formula & symmetry & system & method & average volume per atom [Å³/atom] & expt. \\
\hline
WNbO$_{4}$ (tungsten niobium oxide) & No. 65 & -1.5% uniaxial deformation along [010] & DFT-PBEsol & 11.2 & - \\
BiSbO4 & Cmmm & +2.4% uniaxial strain along [010] & TPSS & 14.8 & unstrained BiSbO4 (C2/c): volume = 12.86 Å³/atom (293 K, diffraction) \\
ReMoS$_{2}$Te$_{2}$ & No. 44 & - & PET-MAD-S 1.6 (machine-learned potential) & 21.9 & - \\
Ag3Zn & Pm-3m & - & PET-OMAD-S (machine-learned potential) & 15.9 & - \\